Computed values

Stillinger-Weber (force field) gives ordered Hg0.4Zn0.6S [R3m, no. 160] (-1% [11-20] uniaxial strain) (remark: without LO-TO splitting) a highest phonon wavenumber at q = 0 (without LO–TO splitting) of 456 cm^-1.

r²SCAN gives beta-TaNO (+2% biaxial (001) strain at constant perpendicular cell length) (remark: without LO-TO splitting) a highest phonon wavenumber at q = 0 (without LO–TO splitting) of 798 cm^-1. When unstrained TaNO (P21/c) is measured, the highest zone-centre phonon is 835 cm⁻¹ (powder, Raman at ambient conditions).

GGA-PBEsol gives RuGa2 [Fddd, no. 70] (under biaxial strain of -1% in the (100) plane) (remark: without LO-TO splitting) a highest phonon wavenumber at q = 0 (without LO–TO splitting) of 303 cm^-1.

PET-OMAD-S+D3(BJ) (machine-learned potential) gives Ba2La4SO7 [R3m, no. 160] (+4.5% biaxial (0001) strain at constant perpendicular cell length) (remark: without LO-TO splitting) a highest phonon wavenumber at q = 0 (without LO–TO splitting) of 462 cm^-1.